Simulation summary

MACE-MPA-0 (machine-learned potential) predicts that Sn3PdNi12 (P4/mmm) has a Hill shear modulus of 79.26 GPa, a VRH Young's modulus of 206.2 GPa, an elastic stiffness c11 of 250.1 GPa, an elastic stiffness c12 of 135.3 GPa, an elastic stiffness c13 of 137.3 GPa and an elastic stiffness c33 of 231.9 GPa.

DFT (r2SCAN) predicts that Li3GaN2 (Ia-3) (biaxial ε∥ = -3%, (110) plane) has a static dielectric constant κ of 10.0.

DFT (PBEsol) gives Ba2TiO4 (I4/mmm) a volume of 15.1 Å³ per atom. In the lab, Ba2TiO4 (P21/c) shows a volume of 17.65 Å³/atom (diffraction).

SevenNet-0 (machine-learned potential) gives LaBiAl2O6 (P4/mmm) (remark: without LO-TO splitting) a highest Γ-point phonon frequency of 680 1/cm.

PBEsol+DMFT predicts that WC-type VC has a largest long-lived d-shell local moment in the paramagnetic state of 0.282 μB, a largest instantaneous d-electron local moment of 1.749 μB and a quasiparticle mass enhancement of 1.272.

DFT (r2SCAN) predicts that RaSrBiSbO6 (F-43m) has an E_f of -2.21 eV atom⁻¹.

HSEsol gives Nb7Ni (R-3m) (same cell size and shape as Nb7Pt) a calculated energy band gap of 0.00 eV.

HSE06+D3 predicts that GeH3Cl (Cmc2_1) has a calculated smallest direct gap of 6.284 eV.

r2SCAN-L gives Ni2GaS3 (Cm) (Cm-type ordering) (remark: doubtful: it includes the strain energy of another functional's geometry) an E − E(Cc ordering) of -33.59 meV atom⁻¹.

PBEsol+DMFT predicts that BaPdS2 (Cmcm) (biaxial ε∥ = -3%, (001) plane) has a largest long-lived d-shell local moment in the paramagnetic state of 0.014 μB and a largest instantaneous d-electron local moment of 0.790 μB.

RPA@PBEsol predicts that Co7Cu (Fm-3m) (remark: doubtful: it includes the strain energy of another functional's geometry) has an E_f of 0.07 eV atom⁻¹.

LDA (VWN) gives NbSbTe (P4/nmm) (same cell size and shape as PuSbTe) a DOS near EF (about ±0.2 eV) of 1.091 states/eV per atom.